Computed values

At the r²SCAN level, N32SiZr31 (Pm-3m) shows a shear modulus of 156 GPa and a Young's modulus of 390 GPa.
At the r²SCAN level, Li2Ta3N5 (C2/m) shows a shear modulus of 173 GPa and a Young's modulus of 423 GPa.
According to r²SCAN, CoHf2N2 (I4/mmm) has a shear modulus of 169 GPa and a Young's modulus of 417 GPa.
At the r²SCAN level, InScTe3 (R3m) shows a shear modulus of 14 GPa and a Young's modulus of 35 GPa.
According to r²SCAN, Fe10O29Sr10 (Pmmm) has a shear modulus of 93 GPa and a Young's modulus of 233 GPa.
According to DFT-LDA, Bi2Se3 (R-3m) has a shear modulus of 26 GPa and a Young's modulus of 65 GPa. Experimentally, Bi2Se3 (R-3m) has a Young's modulus of 58.6 GPa (thin film on sapphire, approximate value).
At the r²SCAN level, FeGeMn2N (P4/mmm) shows a shear modulus of 64 GPa and a Young's modulus of 162 GPa.
At the r²SCAN level, Ca12O32OsV7 (P1) shows a shear modulus of 34 GPa and a Young's modulus of 91 GPa.
At the r²SCAN level, rock salt CV (Fm-3m) shows a shear modulus of 229 GPa and a Young's modulus of 555 GPa. In the lab, it shows a shear modulus of 157 GPa (298 K) and a Young's modulus of 431 GPa (cubic face-centered).
According to r²SCAN+rVV10, Sr2Zn2As3 (C2/m) has a shear modulus of 38 GPa and a Young's modulus of 94 GPa.
According to r²SCAN, AuLa3Pt8 (R3m) has a shear modulus of 57 GPa and a Young's modulus of 151 GPa.
According to r²SCAN+U, O11Si4V2 (P-1) has a shear modulus of 53 GPa and a Young's modulus of 135 GPa.
According to r²SCAN+U, Y5W2O12 (C2/m) has a shear modulus of 79 GPa and a Young's modulus of 206 GPa.
According to r²SCAN, Ca23Hf4O32Ta (Cmmm) has a shear modulus of 73 GPa and a Young's modulus of 179 GPa.
According to r²SCAN, fcc Pr has a shear modulus of 15 GPa and a Young's modulus of 38 GPa. When Pr (4-layer polytype, P63/mmc) is measured, the shear modulus is 14.8 GPa (single crystal, Hill average of measured single-crystal constants). When Pr (P63/mmc) is measured, the Young's modulus is 38 GPa.
At the r²SCAN level, C2CoSc (P4/nmm) shows a shear modulus of 115 GPa and a Young's modulus of 293 GPa.